Simulation summary

| Formula | Space group | Method | Remark | Magnetic moment [μB/atom] | experiment |
|---|---|---|---|---|---|
| A15 Cr$_{3}$Ir | - | DFT-HSE06 | in its own antiferromagnetic order | 0.00 | - |
| Sc3CrO6 | R-3 | PBE+D3 | in its own antiferromagnetic order | 0.00 | - |
| Cl$_{2}$MoO | No. 12 | DFT-r2SCAN | in its own antiferromagnetic order | 0.00 | - |
| C14 Fe$_{2}$Nb | - | DFT-HSE06 | - | 1.65 | - |
| zircon-type O$_{4}$PYb | - | DFT-HSE06 | in its own antiferromagnetic order | 0.00 | - |
| α-Sm | R-3m | r2SCAN+rVV10 | in its own antiferromagnetic order; 4f moments left out | 0.00 | - |
| CrGe$_{2}$LiO$_{6}$ | No. 14 | r2SCAN+D3 | in its own antiferromagnetic order | 0.00 | - |
| CdI2-type Br$_{2}$Co | - | r2SCAN+U+rVV10 | in its own antiferromagnetic order | 0.00 | - |
| alpha-IrNa$_{2}$O$_{3}$ | - | AM05 | - | 0.17 | - |
| hexagonal Pd$_{2}$Si | - | r2SCAN+rVV10 | - | 0.00 | - |
| D8m Mo$_{5}$Si$_{3}$ | - | BLYP | - | 0.00 | - |
| ilmenite (FeO$_{3}$Ti) | - | vdW-DF-cx | - | 0.80 | - |
| orthorhombic CuGeO$_{3}$ | No. 51 | r2SCAN0 | in its own antiferromagnetic order | 0.00 | - |
| HoRh | No. 221 | r2SCAN0 | 4f moments left out | 0.07 | - |
| A15 SiV$_{3}$ | No. 223 | vdW-DF-cx | - | 0.00 | - |
| CdCr$_{2}$S$_{4}$ thiospinel | - | vdW-DF3-opt2 | - | 0.86 | saturation moment per atom = 0.793 μB (spinel, single crystal, 4.2 K, vapor transport grown) |
| Ga$_{3}$Sc$_{5}$ | No. 193 | BLYP | - | 0.00 | - |
| Ge$_{3}$Mo$_{5}$ | No. 193 | vdW-DF-cx | - | 0.00 | - |
| Fe$_{2}$O$_{4}$Si | No. 62 | HSEsol | in its own antiferromagnetic order | 0.00 | - |
| Magnéli phase O$_{7}$Ti$_{4}$ | - | r2SCAN+D3 | in its own antiferromagnetic order | 0.00 | - |
| Si$_{3}$U | No. 221 | r2SCAN+rVV10 | in its own antiferromagnetic order | 0.00 | - |
| Ba$_{4}$O$_{10}$Ru$_{3}$ | No. 64 | DFT-PBE | in its own antiferromagnetic order | 0.00 | - |
| orthoferrite FeO$_{3}$Tm | - | BLYP | in its own antiferromagnetic order; 4f moments left out | 0.00 | - |
| lacunar spinel GaNb$_{4}$S$_{8}$ | - | DFT-HSE06 | - | 0.05 | - |
| NiO | No. 225 | r2SCAN+D3 | D3 may have made this false; in its own antiferromagnetic order | 0.00 | - |
| body-centered cubic V | - | rVV10 | - | 0.00 | - |
| hcp Tb | P63/mmc | PBE+D3 | 4f moments left out | 0.00 | saturation moment per atom = 9.25 μB |
| Fe$_{5}$O$_{12}$Tb$_{3}$ | No. 230 | revTPSS | 4f moments left out | 0.25 | saturation moment per atom = 0.91 μB (garnet, 0 K) |
| Magnéli phase O$_{29}$W$_{10}$ | - | vdW-DF-cx | - | 0.00 | - |
| Fe2P | P-62m | rVV10 | - | 0.97 | saturation moment per atom = 0.98 μB (single crystal, 4.2 K, magnetization along the principal axes) |
| C15 HfV2 | Fd-3m | BLYP | - | 0.00 | - |
| Cr$_{2}$Se$_{4}$Zn | No. 227 | HSEsol | - | 0.86 | saturation moment per atom = 0.8571 μB (spinel, 2 K, magnetisation) |